Computed values

[DFT-HSE06] C12H8FeN2 (space group P2_1/m): calculated least direct gap = 4.37 eV, calculated band gap with spin-orbit coupling = 4.36 eV
[DFT-HSE06] C6H26N4O10S2 (space group P-1): calculated least direct gap = 7.51 eV, calculated band gap with spin-orbit coupling = 7.46 eV
[DFT-HSE06] Ba2PaSb3 (space group C2/m): calculated least direct gap = 1.10 eV, calculated band gap with spin-orbit coupling = 0.89 eV, calculated least direct gap with spin-orbit coupling = 1.00 eV
[DFT-HSE06] LaBi2O4I (space group P4/mmm): calculated least direct gap = 2.43 eV, calculated band gap with spin-orbit coupling = 1.58 eV, calculated least direct gap with spin-orbit coupling = 1.76 eV
[DFT-HSE06] α-scandium oxyhydroxide (space group Pnma): calculated least direct gap = 6.59 eV, calculated band gap with spin-orbit coupling = 6.54 eV
[DFT-HSE06] C22H28N2NiO10 (space group P-1): calculated least direct gap = 3.56 eV
[DFT-HSE06] Mn3Fe3Te2O16 (space group P1): calculated least direct gap = 2.22 eV, calculated band gap with spin-orbit coupling = 2.19 eV
[DFT-HSE06] β-tellurium dioxide: calculated least direct gap = 3.29 eV, calculated band gap with spin-orbit coupling = 3.21 eV, calculated least direct gap with spin-orbit coupling = 3.21 eV; vs measured: optical gap = 3.7 eV (optical absorption)
[DFT-r2SCAN] BVO (BiVO4) (space group C2/c): calculated least direct gap = 3.58 eV, calculated band gap with spin-orbit coupling = 3.23 eV
[DFT-HSE06] MnHfO3 (space group R-3): calculated least direct gap = 4.95 eV, calculated band gap with spin-orbit coupling = 4.79 eV
[DFT-HSE06] C18H14N2O4Zn (space group C2/c): calculated least direct gap = 4.70 eV, calculated band gap with spin-orbit coupling = 4.70 eV
[DFT-HSE06] C13H10N2O4 (space group P2_1): calculated least direct gap = 3.46 eV, calculated band gap with spin-orbit coupling = 3.18 eV
[DFT-HSE06] CrV5O12 (space group C2): calculated least direct gap = 2.11 eV
[DFT-HSE06] TbDyCu2O2Se2 (space group P4mm) (remark: 4f levels left out): calculated least direct gap = 2.41 eV
[DFT-HSE06] bismuth ruthenate pyrochlore: calculated least direct gap = 1.01 eV
[r²SCAN+rVV10] K2PoCl8 (space group C2/m): calculated least direct gap = 3.24 eV, calculated band gap with spin-orbit coupling = 2.64 eV
[DFT-HSE06] YTeF (space group P4/nmm): calculated least direct gap = 1.70 eV, calculated band gap with spin-orbit coupling = 1.41 eV, calculated least direct gap with spin-orbit coupling = 1.41 eV
[DFT-HSE06] CsAlAs2O7 (space group P-1): calculated least direct gap = 5.51 eV, calculated band gap with spin-orbit coupling = 5.43 eV
[DFT-HSE06] Gd3CoAlS7 (space group P6_3): calculated least direct gap = 2.51 eV
[DFT-HSE06] BiGaSe3 (space group P2_1/m): calculated least direct gap = 1.24 eV, calculated band gap with spin-orbit coupling = 0.69 eV, calculated least direct gap with spin-orbit coupling = 0.93 eV
[DFT-r2SCAN] RbZn4Sb3O12 (space group R3): calculated least direct gap = 2.64 eV, calculated band gap with spin-orbit coupling = 2.46 eV
[DFT-r2SCAN] Ag2Cr2AsS6 (space group C2/m): calculated least direct gap = 0.87 eV
[DFT-HSE06] Th2S5 (space group Pbcn): calculated least direct gap = 2.78 eV, calculated band gap with spin-orbit coupling = 2.75 eV, calculated least direct gap with spin-orbit coupling = 2.79 eV
[DFT-HSE06] Li2AcReN4 (space group Pmn2_1): calculated least direct gap = 3.60 eV, calculated band gap with spin-orbit coupling = 3.49 eV, calculated least direct gap with spin-orbit coupling = 3.59 eV